ordered Hf0.25Zr0.25Ti0.5S2 (space group Pm) | GGA-PBEsol | volume per atom: 18.2 A^3/atom
rock-salt calcium monoselenide | revPBE | volume per atom: 27.2 A^3/atom
ordered CoNiSi0.5Ge1.5 (space group Pm), [010] axis strained uniaxially by -2% | MACE-MPA-0 (machine-learned potential) | volume per atom: 13.0 A^3/atom
PbSb2O6-type strontium metaantimonate | GGA-PBE | volume per atom: 15.6 A^3/atom; vs lab value: volume 14.35 Å³/atom (294 K, diffraction)
CaAl2HfO6 (space group R32), at 2.5 GPa | r²SCAN | volume per atom: 9.6 A^3/atom
α-Ga2O3 (space group R-3c) | PET-MAD-S 1.6 (machine-learned potential) | volume per atom: 9.7 A^3/atom; vs lab value: Ga2O3 (C2/m): volume 10.44 Å³/atom (273 K, diffraction)
D023 zirconium trialuminide (space group I4/mmm), under 4 GPa pressure | r²SCAN | volume per atom: 16.6 A^3/atom; vs lab value: ZrAl3 (I4/mmm) at ambient pressure: volume 17.26 Å³/atom (diffraction)
langasite-type Ba3Ga3Si2TaO14 | GGA-PBEsol | volume per atom: 14.1 A^3/atom; vs lab value: volume 14.17 Å³/atom (298 K, diffraction)